First-principles data

orthorhombic ordered AlP₀.₂₅As₀.₇₅ in Pmm2, S_P, doped at 1 in 4, biaxially strained by -2.4% in the (001) plane by LDA (remark: doubtful: it includes the strain energy of another functional's geometry) => substitution energy 0.22 eV
ReRh, (110) film, about 10 Å thick ({100} on the underlying cubic axes), with Pt for the outermost Rh by PW91 => workfunction 5.11 eV
tetragonal ordered Sn₀.₂₅Si₀.₇₅ in P4̄m2 by TPSS => computed widest band gap in the vicinity of the Fermi level 0.251 eV, computed energy gap between occupied and unoccupied states 0.251 eV
hexagonal Ta₂NbN₃ in P6̄m2, S_N (next to 3 Nb and 3 Ta), 1 out of 12 by GGA-PBEsol => DOS near EF (about ±0.4 eV) 0.113 states/eV per atom
orthorhombic NbMo₃Se₈ in Pmm2 by r2SCAN+D3(BJ) => computed Eg 0.00 eV
(110) 3C-SiC surface, H-capped slab of thickness 9.2 Å by WC (remark: doubtful: it includes the strain energy of another functional's geometry) => surface energy γ relative to the bulk crystal and gas-phase H₂ -0.036 J m-2
cubic V in Im3̄m, neutral vanadium self-interstitial, 32-atom cell, chemical potentials of the pure elements by GGA-PBE (remark: doubtful: it includes the strain energy of another functional's geometry) => formation energy 4.25 eV
HfTiO4 in I-4m2, (100) surface, 5.8 Å film by GGA-PBEsol => surface energy γ 0.87 J m-2
monoclinic InAlS₃ in Cm, 2D form, layer number N = 1 by HSE06@PBE => computed minimum vertical band gap 2.932 eV
(110) ZB GaAs surface, thickness t = 18.1 Å by PW91 => VBM depth below vacuum 4.83 eV [measured: ionisation energy = 5.5 eV (zinc blende, single crystal, (110) face, cleaved in UHV)]
rhombohedral ZrSeTe in R3m, 2D form, layer number N = 1 by PW91 (remark: doubtful) => electron affinity 5.26 eV
(110) orthorhombic BaGe₅ surface in Imma, thickness t = 8.4 Å by GGA-PBEsol => workfunction 4.03 eV
monoclinic LiNiP₂O₇ in C2 by r2SCAN+rVV10 => DOS near EF (about ±0.4 eV) 0.236 states/eV per atom, spin polarisation of the electronic states near the Fermi level 19.49 %, maximum site-projected spin moment 0.979 Bohr magnetons
trigonal Ga₃ScAl₂N₆ in P31m by GLLB-SC => computed Eg 4.18 eV
Hf4Zr2Ni3Pt3Ge6 in Pmm2 by r²SCAN => formation energy from the elements -0.94 eV/atom
8H-ZnS, neutral V_Zn (site 2 of 4), 48 atoms/cell by r²SCAN => mean radial displacement of the defect's first coordination shell (positive outward) -0.048 Å, largest displacement of a host atom 0.090 Å
rhombohedral Li₂NbBiO₆ in R3̄ by MACE-MPA-0+D3(BJ) (machine-learned potential) => elastic stiffness coefficient c44 81.47 GPa, polycrystalline Poisson's ratio ν (Hill average) 0.269, polycrystalline longitudinal sound velocity 6.096 km s⁻¹, transverse wave speed cT in a polycrystalline solid 3.428 km s⁻¹, θD from elastic constants 501.4 K
orthorhombic CsPbBr3 in Pnma, (010) surface, 9.1 Å film by GGA-PBEsol => VBM depth below vacuum 5.90 eV [measured: CsPbBr3 (orthorhombic perovskite, Pnma): ionisation energy = 6.53 eV (film, UPS with fitted band onset)]
Fe2Ni in P-3m1, (10-10) surface, 7.0 Å film by GGA-PBE => surface energy γ 2.08 J m-2
(112̄0) rhombohedral NaNbO₃ surface in R3c, thickness t = 5.5 Å by LDA => VBM depth below vacuum 5.93 eV
rhombohedral GeSe in R3m, neutral Cu interstitial, 32-atom cell, Se-rich by PET-OMAD-S (machine-learned potential) => formation energy 0.98 eV
monoclinic SnGeSi₄O₁₂ in C2 by MACE-MPA-0 (machine-learned potential) => compression modulus 36 GPa
theta-TaN in P-6m2, Sb substituting for Ta, 1 in 18 by GGA-PBEsol => DOS near EF (about ±0.4 eV) 0.062 states/eV per atom
In3GaP4 in P-43m, neutral Ga-on-P antisite, 32-atom cell by GGA-PBE => mean radial displacement of the defect's first coordination shell (positive outward) 0.056 Å, largest displacement of a host atom 0.110 Å
monoclinic ordered Al₀.₇₅Ga₀.₂₅N in Cm by LDA => me* 0.30 m_0
(110) β1-Cu₃Al surface in Fm3̄m, thickness t = 4.1 Å by r²SCAN (remark: doubtful: it includes the strain energy of another functional's geometry) => surface energy γ 1.58 J m-2
orthorhombic Mg₃ZnS₃Se in Pmm2 by GGA-PBEsol => formation energy from the elements -1.20 eV/atom
(001) orthorhombic ZrGe₂ surface in Cmcm, thickness t = 5.7 Å by GGA-PBEsol => workfunction 4.21 eV
trigonal Pt₄S₂Se₃Te₃ in P3m1, Sb_Te (site 2 of 3), 1 out of 9 by PET-OMat-S (machine-learned potential) (remark: doubtful: it includes the strain energy of another functional's geometry) => substitution energy -0.04 eV
monoclinic ordered InP₀.₂As₀.₈ in Cm, Ge_In (site 2 of 5), 1 out of 15 by GGA-PBE (remark: doubtful: it includes the strain energy of another functional's geometry) => substitution energy 0.89 eV
Ge2Si in Pmn21, (100) surface, 6.0 Å film, hydrogen-capped by HSE06 => electron affinity 2.90 eV
CeNiAs in P63/mmc by r²SCAN (remark: doubtful) => DOS near EF (about ±0.2 eV) 0.865 states/eV per atom, spin polarisation of the electronic states near the Fermi level 72.79 %